According to PBE, Ir3Si (Pm-3m) has an elastic constant C44 of 173.6 GPa, a Poisson's ratio (Hill average) of 0.307, a longitudinal speed of sound in a polycrystal of 5.189 km/s, a transverse speed of sound in a polycrystal of 2.736 km/s and an elastic Debye temperature of 377.0 K.
According to PW91, IrRhCu6 (P-6m2) has a density of states within about 0.2 eV of the Fermi level of 0.891 states/eV per atom.
At the SCC-DFTB (tight binding) level, Ag (Fm-3m) (at 1.5 GPa) shows a density of states within about 0.2 eV of the Fermi level of 0.334 states/eV per atom and a mean Fermi velocity of 11.72 10⁵ m/s.
According to r²SCAN, hexagonal diamond silicon has an energy relative to the diamond structure of 12.98 meV/atom.
At the PET-OMAD-S (machine-learned potential) level, Zr2TiC3 (I4/mmm) shows a shear modulus (Hill average) of 152.7 GPa, a Young's modulus (Hill average) of 371.2 GPa, an elastic constant C11 of 419.4 GPa, an elastic constant C12 of 156.5 GPa, an elastic constant C13 of 79.35 GPa and an elastic constant C33 of 491.1 GPa.
At the GFN1-xTB (tight binding) level, SnSi7 (P-43m) shows a volume of 23.0 Å³/atom.
According to PBEsol, B1 barium sulfide (-1.5% biaxial strain parallel to (111)) has an energy relative to the unstrained cell of 3.644 meV/atom and a mean in-plane stress, positive in tension of -1.127 GPa.
At the HSE06@PBE level, CaCd2As2 (P-3m1) shows a computed smallest direct gap of 1.003 eV.
According to PET-OMAD-S (machine-learned potential), Cu3Rh (Pm-3m) has a bulk modulus of 180 GPa.
According to r²SCAN, YAu (Pm-3m) (constrained to the ScAu lattice) has a computed band gap of 0.00 eV.
According to PBEsol, ZrIrSi3 (I4mm) has an energy of formation of -0.60 eV/atom.
At the LDA level, L10 NiCu (remark: doubtful: it includes the strain energy of another functional's geometry) shows an energy of formation of 0.04 eV/atom.
According to PBE, CsCl-type PdIn has a density of states within about 0.2 eV of the Fermi level of 0.386 states/eV per atom, a mean Fermi velocity of 9.242 10⁵ m/s, a shear modulus (Hill average) of 27.95 GPa, a Young's modulus (Hill average) of 77.46 GPa, an elastic constant C11 of 131.4 GPa and an elastic constant C12 of 104.1 GPa.
At the r²SCAN level, rock-salt lanthanum monosulfide (Fm-3m) shows a volume of 25.5 Å³/atom. Experimentally, LaS (Fm-3m) has a volume of 25.08 Å³/atom (diffraction).
At the PET-OMAD-S (machine-learned potential) level, L12 ScGa3 (Pm-3m) (-0.75% biaxial strain in the (111) plane) shows an energy relative to the unstrained cell of 0.772 meV/atom and a mean in-plane stress, positive in tension of -1.000 GPa.
At the PET-OMAD-S (machine-learned potential) level, HfNiGe (F-43m) shows a volume of 16.2 Å³/atom.
At the rev-vdW-DF2 level, boron nitride (BN) (P-6m2) (-4.5% biaxial strain parallel to (0001)) shows a lattice constant a of 2.399 Å, a density of 2.543 g/cm³, a mean distance to the nearest neighbour of 1.385 Å, a shortest distance from B to its first shell of neighbours of 1.385 Å, a longest distance from B to its first shell of neighbours of 1.385 Å and a strain normal to the (0001) plane of -0.253 %. In the lab, unstrained BN (cubic, F-43m) shows a density of 3.47 g/cm³ (298 K). In the lab, unstrained BN (α-BN, graphite type, P-6m2) shows a = 2.504, c = 6.674 Å.
According to rSCAN, HgZn2SeTe2 (I-4m2) has a mean electron mass of 0.06 m_e.
At the PBE level, Ni3Si (Pm-3m) (-1.6% uniaxial strain along [111]) shows a mean Fermi velocity of 1.630 10⁵ m/s, an energy relative to the unstrained cell of 2.900 meV/atom and a uniaxial stress, positive in tension of -5.402 GPa.
According to PBEsol, zinc-blende beryllium selenide (remark: without LO-TO splitting) has a top optical phonon of 509 cm-1. As measured, BeSe (F-43m) has a highest zone-centre phonon of 501 cm⁻¹ (film, Raman scattering).
At the r²SCAN level, Ti4CN2 (I4/mmm) (constrained to the Hf4CN2 lattice) shows a density of states within about 0.2 eV of the Fermi level of 0.734 states/eV per atom.
At the LDA level, NbIr (Pmma) shows a volume of 15.3 Å³/atom. Experimentally, NbIr (P4/mmm) has a volume of 15.67 Å³/atom (diffraction).
According to PBE, rock-salt potassium iodide (external pressure of 3 GPa) (remark: doubtful: the k-mesh, or the interpolation on it, may be too coarse) has a mean linear thermal expansion coefficient at 300 K of 19.61 10⁻⁶/K and a mean Grüneisen parameter at 300 K of 1.340. In experiments on KI (NaCl structure, Fm-3m) at ambient pressure, the linear thermal expansion coefficient is 40 10⁻⁶/K (283 K, dilatometer) and the Grüneisen parameter is 1.45 (298 K, thermodynamic).
At the PBE level, TiSnS4 (I-4) shows a volume of 28.8 Å³/atom.
At the PET-OMAD-S (machine-learned potential) level, tetragonal chromium monoboride shows a shear modulus (Hill average) of 202.1 GPa, a Young's modulus (Hill average) of 487.6 GPa, an elastic constant C11 of 502.3 GPa, an elastic constant C12 of 172.0 GPa, an elastic constant C13 of 145.6 GPa and an elastic constant C33 of 559.8 GPa.
According to PBEsol, β-brass (CuZn) (-2% biaxial strain parallel to (111)) (remark: without LO-TO splitting) has a top optical phonon of 234 cm-1.
According to r²SCAN, BeTe (F-43m) has a mean electron mass of 0.36 m_e.
According to SCAN, zinc-blende indium phosphide (F-43m) has a computed band gap of 1.01 eV. In the lab, it shows a band gap of 1.35 eV (cubic (-43m)).
At the PBEsol level, ZrAu2 (I4/mmm) shows a resistivity from phonons at 300 K (in the basal plane) of 52.42 μΩ cm, a resistivity from phonons at 300 K (along c) of 74.16 μΩ cm, an electron-phonon coupling constant λ of 0.269 and an electrons' mean free path at 300 K of 6.587 nm.
At the SevenNet-0 (machine-learned potential) level, beryllium sulfate (BeSO4) (I-4) shows a volume of 12.2 Å³/atom. Experimentally, it has a volume of 11.59 Å³/atom (diffraction).
According to PET-OMAD-S (machine-learned potential), HfNi2Ga (Fm-3m) has a shear modulus (Hill average) of 35.95 GPa, a Young's modulus (Hill average) of 100.4 GPa, an elastic constant C11 of 196.7 GPa, an elastic constant C12 of 144.5 GPa, an elastic constant C44 of 44.53 GPa and a Poisson's ratio (Hill average) of 0.397.
At the LDA (VWN) level, rock-salt SrTe (Fm-3m) shows a computed smallest direct gap of 2.306 eV. Experimentally, it has a smallest direct gap of 3.6 eV (optical spectroscopy).